Computed values

BaSrHf2O6 (R3m) by revTPSS (remark: doubtful) => hole effective mass (harmonic mean over directions) 1.197 m_0
Ag2ZnO4 (I4_1/amd) by DFT-PBE (remark: doubtful: it includes the strain energy of another functional's geometry) => E_form -0.35 eV atom⁻¹
LaOF (F-43m) by DFT-PBEsol => volume 15.4 A^3/atom; vs measured: LaOF (R-3m): volume 15.96 Å³/atom (diffraction)
hexagonal diamond Si (P6_3/mmc), +3.6% biaxial strain in the (0001) plane by DFT (LDA) (remark: without LO-TO splitting) => highest-frequency Γ mode without LO–TO splitting 491 1/cm; vs measured: unstrained Si (4-layer polytype, P63/mmc): highest zone-centre phonon 516 cm⁻¹ (powder, Raman at room temperature)
CdZnSSe (P3m1), +1.5% biaxial strain in the (0001) plane by PET-MAD-S 1.6 (machine-learned potential) => E_strain 3.346 meV per atom, average of the two in-plane principal stresses (tension taken as positive) 1.478 GPa
Sn3Se4S2, 2D form, -1% uniaxial strain in its plane, at right angles to a shortest lattice vector by HSE06@PBE => calculated smallest valence-to-conduction band gap at the same k-point 2.052 eV
YScIn2N4 (R-3m) by DFT (r2SCAN) => ε(0) 41.8
greenockite (CdS), +2% uniaxial strain along [11-20] by GLLB-SC => calculated energy band gap 2.41 eV; vs measured: unstrained CdS (wurtzite, P63mc): band gap 2.42 eV (at Γ)
Sc2GaAlO6 (R3) by SevenNet-0+D3(BJ) (machine-learned potential) => lowest optical-branch frequency at the BZ center (negative for an imaginary mode) 177.7 1/cm
CdCO3 (R-3c), on the lattice of ZnCO3 by RPBE => calculated smallest valence-to-conduction band gap at the same k-point 4.674 eV
TiNb2TaC4 (P2/m), +1.5% uniaxial strain along [100] by DFT (r2SCAN) => longest Nb bond length in the first coordination shell 2.259 Å, mean lateral strain ε_lat -0.338 %
Y5AsSe3Te3 (P3m1), on the lattice of Bi5AsSe3Te3 by DFT (LDA) => density of states within about 0.4 eV of the Fermi energy 0.567 states/eV per atom
anhydrite (CaSO4) (Cmcm), +0.8% uniaxial strain along [100] by DFT (r2SCAN) (remark: doubtful) => hole effective mass (harmonic mean over directions) 3.801 m_0
Fe2Co (I4/mmm) by DFT-PBEsol (remark: not the ground state) => density of states within about 0.2 eV of the Fermi energy 1.716 states/eV per atom, ⟨v_F⟩ 2.483 10⁵ m/s, spin polarisation in the vicinity of the Fermi level 35.65 %, highest spin magnetic moment among all atomic sites 1.935 Bohr magnetons
zinc-blende TaC by DFT-PBE (remark: without LO-TO splitting) => highest-frequency Γ mode without LO–TO splitting 629 1/cm
RbAu3PI (P3m1), +1.5% shear strain between [11-20] and [0001] by DFT-PBEsol => E_strain 0.223 meV per atom, shearing stress 0.154 GPa